Simulation summary

| formula | space group | case | method | remark | volume [Å³ per atom] | experiment |
|---|---|---|---|---|---|---|
| trigonal CHfInNb | P3̄m1, no. 164 | - | HSE06 hybrid DFT | - | 16.6 | - |
| orthorhombic Ge₄Hf₃Pt₄ | Immm, no. 71 | - | DFT (PBEsol) | - | 16.7 | - |
| LiH3O2 | C2/m | +1.5% biaxial strain in the (001) plane | HSE06+D3 | - | 7.4 | unstrained LiH3O2 (C2/m): volume 7.59 Å³/atom (diffraction) |
| orthorhombic PtSi₂Ti | Pmmm, no. 47 | - | r2SCAN meta-GGA | - | 14.1 | - |
| cubic ordered CoSi₁.₅Ge₀.₅ | Pn3̄m, no. 224 | - | MACE-MPA-0 (machine-learned potential) | - | 13.5 | - |
| monoclinic ordered LaAl₀.₇₅Ga₀.₂₅ | C2/m, no. 12 | - | r²SCAN+SOC | - | 26.3 | - |
| Nb4Al | Fmmm | -0.75% uniaxial strain along [001] | r2SCAN meta-GGA | - | 17.5 | - |
| triclinic AuLuPd₃ | P1, no. 1 | - | r2SCAN meta-GGA | - | 17.0 | - |
| rhombohedral Mg₄SSe₂Te | R3m, no. 160 | - | PET-MAD-S 1.6 (machine-learned potential) | - | 27.1 | - |
| CaMg5As4 | P-3m1 | +2% biaxial strain in the (0001) plane | DFT-LDA | - | 21.9 | - |
| Mn4Fe2PbSn | P-4m2 | - | SevenNet-l3i5 (machine-learned potential) | not the ground state; doubtful: it relaxed to a cell whose proportions differ from the given one's by over 8% | 15.0 | - |
| InGa4N5 | Cm | at 1.5 GPa | PET-OMAD-S (machine-learned potential) | - | 12.0 | - |
| monoclinic BaCaGeS₄ | P2₁/m, no. 11 | uniaxial strain ε = -2% along [100] | r2SCAN meta-GGA | - | 25.4 | - |
| monoclinic C₈H₆S₂ | P2₁/c, no. 14 | uniaxial strain ε = +0.75% along [001] | PET-OMat-S+D3(BJ) (machine-learned potential) | - | 11.7 | unstrained C8H6S2 (P21/c): volume 11.00 Å³/atom (100 K, diffraction) |
| Sc5PAs4 | Immm | - | PET-MAD-S 1.6 (machine-learned potential) | - | 20.3 | - |
| rhombohedral HfO₁₀VZr₃ | R3m, no. 160 | - | SevenNet-0 (machine-learned potential) | - | 10.9 | - |
| tetragonal AgIn₂NaSe₄ | I4̄2m, no. 121 | - | r2SCAN meta-GGA | - | 29.1 | - |
| trigonal GeHgSe | P3m1, no. 156 | - | r²SCAN+rVV10 | - | 25.0 | - |
| FeAuSb4 | P2/m | - | PET-OMat-S (machine-learned potential) | - | 23.7 | - |
| cubic GaIr₇ | Fm3̄m, no. 225 | - | GFN1-xTB (tight binding) | - | 14.5 | - |
| triclinic C₁₈H₈B₂N₄O₄ | P1̄, no. 2 | pressure: 1 GPa | rVV10 | - | 10.4 | C18H8B2N4O4 (P-1) at ambient pressure: volume 11.64 Å³/atom (173 K, diffraction) |
| orthorhombic Ce₂Fe₃Ge₉La | Fmm2, no. 42 | +1.5% biaxial strain parallel to (001) | r2SCAN meta-GGA | - | 18.5 | - |
| tetragonal Ba₂CuPt₃Sn₄ | P4̄m2, no. 115 | - | PET-OMAD-S (machine-learned potential) | - | 23.5 | - |
| monoclinic In₃S₄ | C2/m, no. 12 | - | r2SCAN meta-GGA | - | 23.1 | In3S4 (Fd-3m): volume 22.02 Å³/atom (diffraction) |